Computed values

1. CuPt-ordered InGaSb2 [R3m], (11-20) surface, 8.9 Å film: PW91 ionization energy 4.6 eV
2. alpha-KHF2 [I4/mcm, No. 140], (1 0 0) facet, thickness t = 5.6 Å: r2SCAN ionization energy 8.9 eV
3. monoclinic Bi3SbTe6 [Pm, No. 6], two-dimensional (2D) nanosheet, 1 layer thick: PBE+D3 (remark: doubtful) ionization energy 5.3 eV
4. hexagonal Li3Bi [P6_3/mmc, No. 194], (0001) facet, thickness t = 12.7 Å: PBE ionization energy 3.0 eV; vs observed: Li3Bi (Fm-3m): ionisation energy 3.6 eV (photoemissive threshold)
5. Sr4SSe3 [R-3m], (10-10) surface, 6.3 Å film: RPBE ionization energy 3.8 eV
6. rhombohedral BiSbSe3 [R3m, No. 160], two-dimensional (2D) nanosheet, 1 layer thick: PBEsol+D3(BJ) ionization energy 5.5 eV
7. In4GaAs5 [Imm2], (100) surface, 6.5 Å film: SCAN ionization energy 5.1 eV
8. perovskite BaZrS3 [Pnma], (100) surface, 14.2 Å film: HSE06@PBE ionization energy 6.5 eV
9. tetragonal MgZnO2 [P4/mmm, No. 123], (1 1 0) facet, thickness t = 4.3 Å: LDA ionization energy 4.7 eV
10. zinc-blende ZnSe [F-43m], (110) surface, 11.9 Å film: r2SCAN ionization energy 6.0 eV; vs observed: ionisation energy 6.82 eV ((110) face, photothreshold)
11. Al2B2N3P [Cm], (010) surface, 4.0 Å film: r2SCAN ionization energy 5.2 eV
12. Bi2Sb2SeTe5 [Cm], (010) surface, 6.4 Å film: PBE ionization energy 4.6 eV
13. cubic AlAs, (1 1 0) facet, thickness t = 22.3 Å: PBEsol+D3(BJ)-ATM ionization energy 5.4 eV; vs observed: AlAs (F-43m): ionisation energy 6 eV
14. orthorhombic ScGaN2 [Pmc2_1, No. 26], (0 1 0) facet, thickness t = 17.8 Å: PBEsol ionization energy 3.9 eV
15. beta-GaS, two-dimensional (2D) nanosheet, thickness of 3 layers: rev-vdW-DF2 ionization energy 6.0 eV; vs observed: GaS (P63/mmc): ionisation energy 6.5 eV
16. ZnSiO3 [C2/m], (100) surface, 14.9 Å film: PBE ionization energy 6.4 eV
17. Pb2O3 [Cmcm], (010) surface, 22.2 Å film: PBEsol ionization energy 5.3 eV
18. 1T-HfS2 [P-3m1], sheet, 3 layers: LAK ionization energy 6.8 eV
19. zinc blende BAs, (1 1 0) facet, thickness t = 11.9 Å: r2SCAN ionization energy 5.3 eV
20. Ge2SSe [P21/m], sheet, 1 layer: LDA ionization energy 4.5 eV; vs observed: Ge2SSe (alloy, Pnma): ionisation energy 5.6 eV (XPS)
21. 4H-SiC, (10-10) facet, 5.4-Å-thick slab passivated with hydrogen: revPBE+D3(BJ) ionization energy 5.0 eV
22. xenotime YPO4 [I4_1/amd, No. 141], (1 1 0) facet, thickness t = 9.7 Å: PBE0 ionization energy 8.9 eV
23. rutile-type SiO2, (0 0 1) facet, thickness t = 12.1 Å: LDA ionization energy 6.9 eV; vs observed: SiO2 (amorphous): ionisation energy 9.4 eV
24. tetragonal ZrO2, (1 0 0) facet, thickness t = 14.3 Å: HSE06@PBE (remark: doubtful: the cells may differ in a second way, such as a distortion that only some of them made, so their differences needn't come from the stated change) ionization energy 7.0 eV